When the neutral Ge self-interstitial in monoclinic Ge3SSeTe (Cm) (24-atom cell, from the pure elements) is calculated with LDA, the ΔEf is 2.34 eV.

When the tetragonal intermetallic Sc3Ru2Au (110) surface (P4/mmm) (9.2 Å film) is calculated with r2SCAN, the mean nearest-neighbour distance is 2.710 Å, the distance between the top and bottom atomic planes of the slab is 6.990 Å and the min. internuclear distance is 2.600 Å.

We ran r2SCAN on laurionite-type HPbOI and found that its atomic volume is 22.1 Å³ per atom. Measurements on HPbOI (Pnma) find a volume of 21.56 Å³/atom (diffraction).

When a (010)-oriented surface of monoclinic Sc2GaAlN4 (scandium gallium aluminum nitride) (C2/m) (4.6 Å film) is calculated with MACE-MPA-0 (machine-learned potential), the E_surf is 2.17 J/m².

We ran PBEsol on a N dopant on an O site in tetragonal CuSO4 (P-42c) (1 in 16) (remark: doubtful: the cells may differ in a second way, such as a distortion that only some of them made, so their differences needn't come from the stated change) and found that its mean density of states in a window of roughly ±0.4 eV centred on EF is 0.212 states/eV per atom and its spin polarization near the Fermi level is -10.25 %.

We ran BEEF-vdW on the tetragonal intermetallic Ti2Ni (101) surface (I4/mcm) (13.2 Å film) (remark: doubtful: it includes the strain energy of another functional's geometry) and found that its E_surf is 2.00 J/m².

When the (100) surface of HgZn4STe4 (Imm2) (8.5 Å film) is calculated with r2SCAN, the E_surf is 0.29 J/m².

When a neutral vacancy on the Se sublattice (site 1 of 4) in trigonal SnPtSe4 (tin platinum selenide) (P-3m1) (48-atom cell) is calculated with HSE06+D3(BJ), the calculated energy gap between occupied and unoccupied states is 0.047 eV.

We ran optB88-vdW on an In dopant on a Nb site in hexagonal intermetallic NbAu2 (P6/mmm) (1 in 9) (remark: doubtful: it includes the strain energy of another functional's geometry) and found that its energy of substitution is 1.14 eV.

We ran HSE06 on the (10-10) surface of LaVN2 (P3121) (16.0 Å film) (remark: doubtful: it includes the strain energy of another functional's geometry) and found that its E_surf is 0.90 J/m².

We ran r2SCAN on a Bi dopant on an In site in L12 Ni3In (1 in 8) and found that its mean density of states in a window of roughly ±0.4 eV centred on EF is 0.723 states/eV per atom, its spin polarization near the Fermi level is -47.03 %, its net magnetic moment of the simulation cell (spin only) is 6.422 Bohr magnetons and its largest single-site spin moment (m_max) is 0.353 Bohr magnetons.

We ran PBEsol on the tetragonal ordered Hg0.5Zn0.5Te (110) surface (I-42d) (6.7 Å film) and found that its electron affinity (EA) is 3.84 eV.